First-principles data

Crystal	Symmetry	System	Functional	Remark	Result	lab value
NaBrF₂	P6₃/mmc	Te(Br) center, substituted fraction x = 1/8	r2SCAN	-	lattice parameter a 3.733 Å; cell length c 11.93 Å; avg. dopant–NN distance (2 neighbors) 2.156 Å; volume change per atom 0.733 %	-
calcium metagermanate perovskite	Pnma	Zn(Ca) center, substituted fraction x = 1/8	PBEsol	-	lattice parameter a 5.274 Å; lattice constant b 7.460 Å; cell length c 5.228 Å; avg. dopant–NN distance (8 neighbors) 2.432 Å; volume change per atom -1.086 %	-
arsenic pentasulfide (As₂S₅)	Fdd2	Te(S) center (next to 2 As), 3.33% Te doping	HSE06	doubtful	lattice parameter a 11.45 Å; cell length c 7.009 Å; volume change per atom 1.569 %	-
4H-zinc sulfide	-	C(S) center (site 1 of 2), substituted fraction x = 1/16	r2SCAN	-	lattice parameter a 3.781 Å; cell length c 12.33 Å; avg. dopant–NN distance (4 neighbors) 2.056 Å; volume change per atom -2.502 %	-
Mg₁₅Si	P6̄m2	-	r2SCAN	-	lattice parameter a 6.280 Å; cell length c 10.20 Å	-
FrNa₂SbS₄	I4̄2m	Sn(Sb) center, substituted fraction x = 1/4	r2SCAN	-	lattice parameter a 7.352 Å; cell length c 9.169 Å; avg. dopant–NN distance (4 neighbors) 2.394 Å; volume change per atom 0.304 %	-
nickel(II) telluride (NiTe)	R3m	S(Te) center, substituted fraction x = 1/15	r2SCAN	-	lattice parameter a 10.39 Å; cell length c 3.589 Å; avg. dopant–NN distance (5 neighbors) 2.389 Å; volume change per atom -1.853 %	-
ordered Cd₀.₅Hg₀.₅Se₀.₂₅Te₀.₇₅	P4̄m2	Zn(Hg) center, substituted fraction x = 1/8	r2SCAN	-	lattice parameter a 4.557 Å; cell length c 12.79 Å; avg. dopant–NN distance (4 neighbors) 2.668 Å; volume change per atom -1.378 %	-
Eu2PI	R-3m	-	PBEsol	-	lattice parameter a 4.269 Å; cell length c 22.25 Å	a = 4.445, c = 23.126 Å
HfNb₃CN₂	C2	Mo(Nb) center (site 3 of 3), substituted fraction x = 1/15	r2SCAN	-	lattice parameter a 6.300 Å; lattice constant b 8.776 Å; cell length c 4.441 Å; avg. dopant–NN distance (4 neighbors) 2.191 Å; volume change per atom -0.501 %	-
KLi₂NiO₂	I4/mmm	-	PBEsol	-	lattice parameter a 4.067 Å; cell length c 9.144 Å; density 3.155 g/cm³; mean nearest-neighbour distance 2.048 Å; mean bond length at the Li site for 4-fold coordination 2.101 Å	-
Ti3Ni4	R-3	Ta substituting for Ti, 1 in 12	r2SCAN	-	lattice parameter a 11.19 Å; cell length c 5.002 Å; avg. dopant–NN distance (10 neighbors) 2.627 Å; volume change per atom 0.622 %	-
CdI2-type nickel dioxide	-	Na(Ni) center, substituted fraction x = 1/9	r2SCAN+D3(BJ)	-	lattice parameter a 2.823 Å; avg. dopant–NN distance (6 neighbors) 2.103 Å; volume change per atom -4.222 %	-
TiW₂AlC₂	P6₃/mmc	Si(Al) center, substituted fraction x = 1/8	r2SCAN	-	lattice parameter a 2.988 Å; cell length c 18.71 Å; avg. dopant–NN distance (12 neighbors) 2.849 Å; volume change per atom -0.389 %	-
MgHfCuZn	F4̄3m	-	r2SCAN	-	lattice parameter a 6.389 Å	-
Pd₈Al	I4/mmm	-	r2SCAN	-	lattice parameter a 8.270 Å; cell length c 3.870 Å; density 11.02 g/cm³; mean nearest-neighbour distance 2.715 Å; minimum distance between any two atoms 2.703 Å	-
Ga₆N₅Sb	Pm	-	r2SCAN	-	lattice parameter a 5.909 Å; lattice constant b 3.300 Å; cell length c 8.403 Å	-
Sc₅Al₃	C2/m	Zn(Al) center (next to 12 Sc), substituted fraction x = 1/12	r2SCAN	-	lattice parameter a 6.126 Å; lattice constant b 6.126 Å; cell length c 9.277 Å; avg. dopant–NN distance (12 neighbors) 3.142 Å; volume change per atom -0.373 %	-
LaYBi₂	R3̄m	P(Bi) center, substituted fraction x = 1/14	r2SCAN	-	lattice parameter a 4.566 Å; cell length c 22.28 Å; avg. dopant–NN distance (6 neighbors) 3.057 Å; volume change per atom -2.024 %	-
Ag₃SiF₇	Cm	-	PBEsol	-	lattice parameter a 8.635 Å; lattice constant b 7.079 Å; cell length c 5.797 Å	-
LiBa₂CuP₂	P6̄m2	-	HSE06	-	lattice parameter a 4.355 Å; cell length c 8.896 Å; density 4.626 g/cm³; mean nearest-neighbour distance 2.795 Å; minimum distance between any two atoms 2.514 Å	-
Zr₂FeAl₃	R3̄m	Ta(Zr) center, substituted fraction x = 1/8	r2SCAN	-	lattice parameter a 5.247 Å; cell length c 12.61 Å; avg. dopant–NN distance (16 neighbors) 3.063 Å; volume change per atom -1.671 %	-
G-phase Ti₆Ni₇Al₁₆	-	Cd(Al) center (12-fold site), substituted fraction x = 1/16	r2SCAN	-	lattice parameter a 11.80 Å; avg. dopant–NN distance (12 neighbors) 2.730 Å; volume change per atom 1.657 %	-
Nb₂Co₈NiAl	P3m1	Fe(Co) center (site 4 of 4), substituted fraction x = 1/24	PBEsol	-	lattice parameter a 4.640 Å; cell length c 7.517 Å; avg. dopant–NN distance (12 neighbors) 2.527 Å; volume change per atom 0.219 %	-